First-principles data

Task: estimate the DFT (r2SCAN) result for HfFe2In in P4/mmm, No. 123 (remark: doubtful).
Answer: modulus of rigidity (Hill average) 34.13 GPa, aggregate Young's modulus Y (VRH) 92.50 GPa, elastic stiffness constant C11 139.8 GPa, elastic stiffness constant C12 113.0 GPa, elastic stiffness constant C13 87.94 GPa and elastic stiffness constant C33 117.5 GPa

Task: estimate the hybrid DFT (HSE06) result for BaCaSbH in P63mc.
Answer: electron effective mass m* 0.89 m0

Task: estimate the DFT (PBEsol) result for Hf2TiPd2Ni2Bi4 in Pm (at 8 GPa).
Answer: near-Fermi-level density of states (DOS, window half-width ≈ 0.4 eV) 0.569 states/eV per atom

Task: estimate the DFT (PBEsol) result for Hg2Cd3S4Te in R3m (+0.75% biaxial strain in the (10-10) plane).
Answer: V/N 26.9 Å^3/atom

Task: estimate the DFT (PBEsol) result for Mg3BN3 in P4/mmm.
Answer: calculated E_gap 0.15 eV

Task: estimate the hybrid DFT (HSE06) result for KLiMnO2 in C2/m, No. 12 (ferromagnetic order).
Answer: calculated E_gap 2.20 eV

Q: What does DFT (r2SCAN) give for Co4Ga3Sn in P4/mmm (+1.5% uniaxial strain along [100])?
A: The cell length c is 12.02 Å, the volumetric mass density is 9.413 g/cm³, the average distance from each atom to its closest neighbor is 2.500 Å, the shortest bond length from Sn to its first coordination sphere is 2.694 Å, the longest Sn–X distance (X = first-shell neighbor) is 3.172 Å and the mean strain normal to the load axis is -0.487 %.

Task: estimate the DFT (PBEsol) result for Ga5Al2P4Sb3 in R3m (-2.4% biaxial strain in the (10-10) plane).
Answer: strain energy 11.96 meV atom⁻¹ and avg. in-plane stress (+ = tension) -3.359 GPa

Task: estimate the DFT (PBEsol) result for SrAg2SeTe in P3m1, No. 156 (under biaxial strain of +3% in the (10-10) plane, other dimensions fixed).
Answer: strain energy 15.46 meV atom⁻¹ and avg. in-plane stress (+ = tension) 2.992 GPa

Q: What does DFT (r2SCAN) give for Sr2Mo2CP2 in C2/m, No. 12 (under biaxial strain of +2% in the (100) plane, other dimensions fixed)?
A: The near-Fermi-level density of states (DOS, window half-width ≈ 0.2 eV) is 0.676 states/eV per atom, the strain energy is 7.777 meV atom⁻¹ and the avg. in-plane stress (+ = tension) is 2.988 GPa.

Q: What does EAM (force field) give for C14 TaCo2 (biaxially strained by +0.5% in the (0001) plane)?
A: The V/N is 13.1 Å^3/atom.
When unstrained TaCo2 (Fd-3m) is measured, the volume is 12.59 Å³/atom (diffraction).

Task: estimate the MACE-MPA-0 (machine-learned potential) result for Ba3SrCu4O8 in Cm, No. 8.
Answer: V/N 16.5 Å^3/atom

Task: estimate the HSE06+D3 result for CO2 in P4_2/mnm, No. 136 (P = 3 GPa).
Answer: calculated E_gap 8.47 eV

Task: estimate the DFT (r2SCAN) result for InAl5P2As4 in P3m1, No. 156 (biaxially strained by -1.5% in the (0001) plane).
Answer: electron effective mass m* 0.33 m0

Q: What does DFT (PBEsol) give for MgCdSSe in R3m, No. 160?
A: The V/N is 25.3 Å^3/atom.

Q: What does DFT (PBEsol) give for FeAu in P4/mmm, No. 123?
A: The near-Fermi-level density of states (DOS, window half-width ≈ 0.2 eV) is 0.957 states/eV per atom, the spin polarization ratio near the Fermi energy is -72.89 % and the maximum local spin moment is 2.840 μ_B.
Experimentally, FeAu (P4/mmm) has an ordered moment of 2.5 μB (film, for Fe).